Simulation summary

Compound & Space group & System & Functional & Remark & Result & lab value \\
\hline
rhombohedral Ga4AlN2As3 & #160 & under 5 GPa pressure & DFT (r2SCAN) & - & length of lattice vector a 3.607 Å; lattice parameter c 44.99 Å; density 5.489 g/cm³; mean nearest-neighbour distance 2.146 Å; shortest bond length from As to its first coordination sphere 2.311 Å; distance from arsenic to the furthest atom in its first coordination sphere 2.407 Å & - \\
orthorhombic C26H18N4Ni & #36 & under 4 GPa pressure & r2SCAN+rVV10 & - & length of lattice vector a 19.91 Å; lattice parameter b 12.33 Å; lattice parameter c 6.201 Å; density 1.943 g/cm³; mean nearest-neighbour distance 1.167 Å; shortest bond length from N to its first coordination sphere 1.319 Å & C26H18N4Ni (Cmc21): a = 20.428, b = 12.905, c = 6.973 Å (150 K, diffraction, on the paper's own axes) \\
triclinic Sc2Al3SiGe & #1 & - & DFT (r2SCAN) & - & length of lattice vector a 3.926 Å; lattice parameter b 5.221 Å; lattice parameter c 6.427 Å; density 3.734 g/cm³; mean nearest-neighbour distance 2.575 Å & - \\
B19 WIr & Pmma & +2.4% uniaxial strain along [001] & DFT (r2SCAN) & - & length of lattice vector a 4.420 Å; lattice parameter b 2.758 Å; lattice parameter c 4.942 Å; density 20.73 g/cm³; mean nearest-neighbour distance 2.712 Å; shortest bond length from Ir to its first coordination sphere 2.712 Å & WIr (Pmma): a = 4.452, b = 2.76, c = 4.811 Å (diffraction, on the paper's own axes) \\
orthorhombic PdSn & - & - & DFT (r2SCAN) & - & length of lattice vector a 6.148 Å; lattice parameter b 3.915 Å; lattice parameter c 6.488 Å; density 9.575 g/cm³; mean nearest-neighbour distance 2.668 Å; shortest bond length from Sn to its first coordination sphere 2.668 Å & a = 6.13, b = 3.87, c = 6.32 Å (diffraction, on the paper's own axes) \\
trigonal Li3AgLu4Se8 & #164 & - & DFT (PBEsol) & - & length of lattice vector a 7.814 Å; lattice parameter c 6.575 Å; density 6.975 g/cm³; mean nearest-neighbour distance 2.783 Å & - \\
orthorhombic Ag2Zn5Al & #55 & under biaxial strain of +2% in the (010) plane & DFT (r2SCAN) & - & length of lattice vector a 5.769 Å; lattice parameter b 10.71 Å; lattice parameter c 4.011 Å; density 7.638 g/cm³; mean nearest-neighbour distance 2.671 Å; shortest bond length from Zn to its first coordination sphere 2.670 Å & - \\
orthorhombic ZrTi2C3 & #71 & - & DFT (r2SCAN) & - & length of lattice vector a 3.161 Å; lattice parameter b 4.488 Å; lattice parameter c 9.473 Å; density 5.511 g/cm³; mean nearest-neighbour distance 2.197 Å; shortest bond length from Ti to its first coordination sphere 2.175 Å & - \\
monoclinic Zr4FeNiAs2 & #6 & - & DFT (r2SCAN) & - & length of lattice vector a 5.353 Å; lattice parameter b 3.706 Å; lattice parameter c 7.571 Å; density 7.385 g/cm³; mean nearest-neighbour distance 2.541 Å; angle between the a and c axes of the conventional cell 109.6 deg & - \\
tetragonal Sr2IrPt3In4 & #115 & under 1.5 GPa pressure & DFT (r2SCAN) & doubtful: the k-mesh, or the interpolation on it, may be too coarse & length of lattice vector a 4.506 Å; lattice parameter c 11.13 Å; shortest bond length from Sr to its first coordination sphere 3.418 Å; distance from strontium to the furthest atom in its first coordination sphere 3.688 Å & - \\
Al4ZrGeO10 & Amm2 & - & DFT (r2SCAN) & - & length of lattice vector a 9.906 Å; lattice parameter b 3.588 Å; lattice parameter c 9.447 Å; density 4.270 g/cm³; mean nearest-neighbour distance 1.853 Å & - \\
trigonal Sn2PtTe6 & #164 & - & r2SCAN+rVV10 & - & length of lattice vector a 4.117 Å; lattice parameter c 18.23 Å; density 7.436 g/cm³; mean nearest-neighbour distance 2.876 Å; shortest bond length from Te to its first coordination sphere 2.717 Å; distance from tellurium to the furthest atom in its first coordination sphere 3.585 Å & - \\
triclinic Sn6H16O4P2 & #2 & - & rVV10 & - & length of lattice vector a 5.218 Å; lattice parameter b 7.454 Å; lattice parameter c 11.50 Å; density 3.368 g/cm³; mean nearest-neighbour distance 1.581 Å & - \\
orthorhombic silver aluminum oxide (AgAlO2) & #33 & under biaxial strain of +0.5% in the (001) plane & DFT (r2SCAN) & - & length of lattice vector a 5.419 Å; lattice parameter b 7.003 Å; lattice parameter c 5.391 Å; density 5.417 g/cm³; mean nearest-neighbour distance 1.907 Å; shortest bond length from O to its first coordination sphere 1.755 Å & AgAlO2 (Pna21): a = 5.431, b = 6.98, c = 5.375 Å (diffraction, on the paper's own axes) \\
NiAs-type aluminum arsenide & #194 & - & DFT (r2SCAN) & - & length of lattice vector a 3.752 Å; lattice parameter c 5.929 Å; density 4.683 g/cm³; mean nearest-neighbour distance 2.625 Å & AlAs (zincblende, F-43m): density 3.76 g/cm³ \\
trigonal Nb2AgTe4 & #156 & - & r2SCAN+rVV10 & - & length of lattice vector a 3.740 Å; lattice parameter c 15.05 Å; density 7.326 g/cm³; mean nearest-neighbour distance 2.763 Å & - \\